I1 La1 O4 Sc2 (space group P4/mmm) by PBEsol → theoretical lowest direct band-gap energy E_dir 1.808 eV
Ba1 Pb2 Te3 (space group P-3m1), constrained to the BaSn2Te3 lattice by HSE06 → theoretical lowest direct band-gap energy E_dir 1.735 eV
As2 Cs1 Mg4 P1 (space group P4/mmm), +2% biaxial strain in (100), no Poisson relaxation by r2SCAN → theoretical lowest direct band-gap energy E_dir 1.804 eV
As2 O5 Zr1 (space group Cmc2_1) by optB86b-vdW → theoretical lowest direct band-gap energy E_dir 2.594 eV
Fr2CdH4 (space group I4/mmm), on the lattice of Fr2MgH4 by WC → theoretical lowest direct band-gap energy E_dir 1.703 eV
Cd1 Mg1 O2 (space group R3m), at a pressure of 2 GPa by evGW@r²SCAN → theoretical lowest direct band-gap energy E_dir 2.771 eV
Ag3PS4 (silver thiophosphate) (space group Pmn2_1) by HSE06 → theoretical lowest direct band-gap energy E_dir 2.296 eV; vs experiment: optical gap = 2.43 eV (at room temperature, by diffuse reflectance)
Cu2 Ge1 Mg1 S2 Te2 (space group Fmm2) by TASK → theoretical lowest direct band-gap energy E_dir 0.975 eV